Simulation summary

When neutral antisite Mg on the Li sublattice in PtMgLiSb in F-43m (32-atom cell) is calculated with r²SCAN, the mean outward shift of the defect site's first shell of neighbours is 0.051 Å and the largest shift of a host atom is 0.287 Å.

We ran rVV10 on Sn substituting for In (site 1 of 5) in In5Ga3Te2Se6 in P1 (1 in 10) and found that its substitution energy is 0.89 eV.

We ran MS1 on Zr replacing Ti (site 3 of 3) in Al2Ti3HfC2 in P3m1 (1 in 12) and found that its substitution energy is 0.21 eV.

We ran TPSSh on Pb replacing Li (site 1 of 2) in hexagonal dilithium peroxide (1 in 36) and found that its calculated widest gap near the Fermi level is 2.061 eV, its calculated gap between filled and empty levels is 0.000 eV, its net spin moment of the cell is 1 μB and its largest spin moment on one atom is 0.082 μB. Measurements on undoped LiO (P63/mmc) find an optical gap of 3.0 eV (powder, 295 K, UV/Vis diffuse reflectance).

When neutral antisite Ti on the Pd sublattice in PdTi2N in R-3m (28-atom cell) is calculated with r²SCAN, the mean outward shift of the defect site's first shell of neighbours is -0.008 Å and the largest shift of a host atom is 0.080 Å.

We ran r²SCAN on the (101) surface of Mg4NbPd5 in P4/mmm (8.7 Å film) and found that its mean distance to the nearest neighbour is 2.669 Å, its distance between the film's outermost nuclei is 8.235 Å and its shortest distance between two atoms is 2.622 Å.

When Sc replacing Nb in M-yttrium orthoniobate (1 in 4) is calculated with HSE, the calculated widest gap near the Fermi level is 3.164 eV, the calculated gap between filled and empty levels is 1.865 eV, the net spin moment of the cell is 2 μB and the largest spin moment on one atom is 0.806 μB. Measurements on undoped YNbO4 (C2/c) find an optical gap of 4.4 eV (luminescence excitation spectrum).

When EuMg2Si2 in Fmmm is calculated with GGA-PBEsol, the volume is 20.8 Å³/atom.

We ran rVV10 on a sheet of InSb3S6 in P21/m (1 layer) and found that its cleavage energy is 0.44 J/m2.

When HfTi4W in Cmmm is calculated with HSE, the formation energy is 0.09 eV/atom.

We ran r²SCAN-L on Pt replacing Mo in rhombohedral molybdenum diboride (1 in 8) and found that its density of states within about 0.4 eV of the Fermi level is 0.374 states/eV per atom.

We ran HSEsol on the (11-20) surface of Cr2GaN in R3m (8.5 Å film) and found that its calculated band gap is 0.00 eV.

We ran r²SCAN on the (100) facet of Al8In in I4/mmm (13.2 Å film) (remark: doubtful: it includes the strain energy of another functional's geometry) and found that its surface energy is 0.91 J/m2.

We ran SOGGA on a freestanding sheet of HMnCl3 in P-1 (2 layers) (remark: not the ground state) and found that its magnetic moment is 1.00 μB/atom.

We ran r²SCAN on neutral antisite vanadium on the Nb sublattice (next to 12 Nb, 1 Pt and 1 V) in PtVNb6 in I4/mmm (32-atom cell) and found that its density of states within about 0.4 eV of the Fermi level is 0.904 states/eV per atom.

We ran GGA-PBEsol on the (100) surface of FePt3Ga in C2/c (6.5 Å film) and found that its magnetic moment is 0.71 μB/atom.